Formula; Symmetry; Case; Theory; Result; experiment
In₂PO₅; P-1; (001) plane strained biaxially by -1.5%, remaining dimensions unchanged; DFT (PBEsol); "⟨dNN⟩ 1.763 Å; shortest O–neighbor distance in the first coordination shell 1.532 Å; maximum distance from O to its first-shell neighbors 2.253 Å"; -
Al₃As₂Sb; I-4m2; -; revTPSS; calculated band gap 1.24 eV; -
TiTaN2; I41/amd; -; r2SCAN meta-GGA; E_f -1.51 eV/atom; -
MgHg3Zn2S6; P3m1; -2.25% uniaxial strain along [0001]; HSE06@PBE; calculated band gap 1.29 eV; -
ZrPtGe; F-43m; -; DFT (PBEsol); "single-crystal elastic constant C44 79.11 GPa; Poisson's ratio (Hill) 0.320; polycrystalline longitudinal elastic wave velocity vl 4.868 km/s; polycrystalline transverse sound velocity 2.507 km/s; elastic-constant Debye temperature TD 312.1 K"; -
lithium scandate; P4₁2₁2; -; rigid-ion Morse (force field); minimum optical phonon frequency ω_min at the Γ point (imaginary modes negative) 45.87 cm^-1; -
2H-tantalum diselenide; -; -; PBE+D3(BJ); E_f -0.80 eV/atom; -
Pb₂ZnV₂O₈; Cmce; -; PBE+U; highest spin magnetic moment among all atomic sites 0.000 Bohr magnetons; -
MgCd₂; C2/m; ε_biax = +2% in the (001) plane; DFT (PBEsol); "maximum distance from Cd to its first-shell neighbors 3.182 Å; ε⊥ (normal to the (001) plane) -1.634 %"; -
Pb₂ZrSnO₆; Pmm2; -; DFT (PBEsol); mean atomic volume 14.1 Å3/atom; -
ordered Ge₀.₂₅Si₀.₇₅O₂; Cmmm; -1.5% uniaxial deformation along [010]; DFT (PBE); "maximum distance from Si to its first-shell neighbors 1.837 Å; strain averaged over the two transverse directions 0.134 %"; -
BiSbTe₃; -; sheet, +4.5% in-plane biaxial strain; DFT (PBEsol); "⟨dNN⟩ 3.077 Å; distance between the outermost atomic planes 7.076 Å; shortest Te–neighbor distance in the first coordination shell 3.028 Å; maximum distance from Te to its first-shell neighbors 3.250 Å"; -
tetragonal barium titanate; P4mm; lattice fixed to that of PbTiO₃; DFT (PBEsol); minimum optical phonon frequency ω_min at the Γ point (imaginary modes negative) 166.2 cm^-1; -
LaYSc2O6; P-3m1; -0.5% biaxial strain in the (0001) plane; DFT (PBE); mean atomic volume 14.4 Å3/atom; -
Hf₄C₃N; Pm-3m; -; r2SCAN meta-GGA; average DOS within approximately ±0.2 eV of the Fermi level 0.160 states/eV per atom; -
ZrTiSi4; Amm2; -; PET-MAD-S 1.6 (machine-learned potential); mean atomic volume 15.4 Å3/atom; -
ordered WSe₀.₅Te₁.₅; P-3m1; -; HSE06@PBE; calculated smallest direct gap 1.030 eV; -
Ga₅PAs₂Sb₂; R3m; -; DFT-LDA; mean atomic volume 23.8 Å3/atom; -
Ge4SSe3; Pm; +0.5% uniaxial strain along [010]; rev-vdW-DF2; "lattice parameter a 4.349 Å; cell length b 3.863 Å; lattice constant c 10.94 Å; density ρ 5.056 g cm⁻³; ⟨dNN⟩ 2.540 Å; shortest S–neighbor distance in the first coordination shell 2.431 Å"; -
matlockite (PbFCl); P4/nmm; -; AM05; calculated smallest direct gap 3.428 eV; optical gap 4.59 eV (single crystal, transmission edge)
SnCdSeTe; R3m; -; rVV10; mean atomic volume 28.8 Å3/atom; -
Ru2CoNi2Si10; R3m; -; DFT (PBEsol); mean atomic volume 13.6 Å3/atom; -
K4BeP2; R-3m; -; DFT (PBEsol); mean atomic volume 31.3 Å3/atom; volume 32.36 Å³/atom (diffraction)
CaMn₄O₈; R-3m; ε_biax = +0.5% in the (0001) plane; DFT (PBE); "average DOS within approximately ±0.4 eV of the Fermi level 0.363 states/eV per atom; electron spin polarization in an energy window around EF -98.41 %; highest spin magnetic moment among all atomic sites 2.479 Bohr magnetons"; -